First-principles data

crystal & space group & case & experimental value & theory & remark & result \\
\hline
(11$\bar{2}$0)-oriented InAlPAs surface & R3m & 6.2 Å film & - & HSE & - & CBM depth below vacuum 4.6 eV \\
(11$\bar{2}$0)-oriented NbSiC$_2$ surface & R3m & 8.0 Å film & - & GGA-PBE & - & density of electronic states g(E) within roughly 0.2 eV on either side of the Fermi level 0.286 states/eV per atom \\
CdMnTe2 & P-3m1 & - & - & PET-OMat-S (machine-learned potential) & - & VRH shear modulus G 10.31 GPa; E$_{Hill}$ 28.85 GPa; elastic constant C$_{11}$ 64.95 GPa; elastic constant C$_{12}$ 38.62 GPa; elastic constant C$_{13}$ 37.61 GPa; elastic constant C$_{33}$ 69.47 GPa \\
In3AlGaAsSb4 & Cm & - & - & GGA-PBE & - & energy of mixing ΔE$_{mix}$ (reference states: In$_3$Al$_2$AsSb$_4$ and In$_3$Ga$_2$AsSb$_4$, both in space group Cm) -5.447 meV atom⁻¹ \\
TiSnS$_2$Se$_2$ & Pm & 2D sheet, 2 layers & - & PBE+D3(BJ) & - & ⟨d$_{NN}$⟩ 2.507 angstrom; distance between the outermost atomic planes 8.952 angstrom; average spacing between neighboring layers 5.930 angstrom \\
SrZrIn6 & P4/mmm & - & - & LAK & - & density of electronic states g(E) within roughly 0.4 eV on either side of the Fermi level 0.465 states/eV per atom \\
Zn2Al3 & Immm & (010) surface, 14.2 Å film & - & GGA-PBEsol & - & density of electronic states g(E) within roughly 0.2 eV on either side of the Fermi level 0.347 states/eV per atom \\
(11$\bar{2}$0)-oriented B$_2$NP surface & R3m & 8.7 Å film & - & GGA-PBEsol & - & E$_{vac}$ − E$_{VBM}$ 4.8 eV \\
Ta$_3$CN$_2$ & Amm2 & - & - & GGA-PBEsol & - & E$_{form}$ -1.0 eV per atom \\
spinel Hf$_3$N$_4$ & - & neutral Hf vacancy (6-fold site), 28-atom cell, N-rich & - & PET-OMat-S+D3(BJ) (machine-learned potential) & - & defect formation energy 7.2 eV \\
(0001)-oriented ilmenite-type MgSnO$_3$ surface & R$\bar{3}$ & 9.3 Å film & - & LDA & - & CBM depth below vacuum 3.1 eV \\
(110)-oriented HfTi$_2$N$_3$ surface & I4/mmm & 4.4 Å film & - & GGA-PBE & - & calculated band gap E$_g$ 0.0 eV \\
TiO2 & P3221 & - & TiO2 (P42/mnm): volume 10.38 Å³/atom (diffraction) & PET-OMAD-S (machine-learned potential) & - & mean atomic volume 20 Å3/atom \\
Li2AgIn2 & R3m & neutral Li-on-Ag antisite, 35-atom cell, from the pure elements & - & r²SCAN & - & defect formation energy -0.5 eV \\
GeYSbTe4 & - & P substituting for Te (next to 3 Ge and 3 Sb) in a sheet, 1 in 16 & - & GGA-PBE & - & lattice constant a 4.275 angstrom; distance between the outermost atomic planes 10.81 angstrom; average distance from the impurity site to the 6 nearest atoms 2.836 angstrom; relative change in area per atom -1.945 % \\
(11$\bar{2}$0)-oriented PtHg$_2$GaPb$_2$ surface & R$\bar{3}$m & 7.1 Å film & - & GGA-PBE & - & ⟨d$_{NN}$⟩ 2.827 angstrom; film thickness t from the outermost nuclear positions 5.205 angstrom; smallest interatomic separation 2.768 angstrom \\
TaNb3 & Fm-3m & (110) surface, 9.4 Å film & - & PET-OMAD-S (machine-learned potential) & - & surface energy σ 2.2 J/m^2 \\
AuAg3 & R-3m & (11-20) surface, 8.6 Å film & - & GGA-PBEsol & - & work function φ 4.5 eV \\
wurtzite ZnS & P63mc & (10-10) surface, 9.8 Å film & ZnS (phase not stated): ionisation energy 7.5 eV & GGA-PBE & - & E$_{vac}$ − E$_{VBM}$ 5.9 eV \\
(110)-oriented α-HAlO$_2$ surface & - & 5.5 Å film & HAlO2 (boehmite, Cmcm): mean surface energy 0.5 J/m² & GGA-PBE & doubtful: the cells may differ in a second way, such as a distortion that only some of them made, so their differences needn't come from the stated change & surface energy σ 1.0 J/m^2 \\
(110)-oriented pyrite-type RuO$_2$ surface & - & 6.8 Å film & RuO2 (P42/mnm): work function 5.1 eV & AM05 & - & work function φ 4.7 eV \\
ordered In$_{0.75}$Ga$_{0.25}$N & Cm & - & - & LDA & - & mean atomic volume 14 Å3/atom \\
(11$\bar{2}$0)-oriented In$_2$Ga$_2$AlP$_5$ surface & R3m & 6.0 Å film & - & r²SCAN & - & calculated band gap E$_g$ 0.9 eV \\
(010)-oriented LiCaN surface & Pnma & 7.3 Å film & - & HSE06@PBE & - & calculated band gap E$_g$ 1.7 eV \\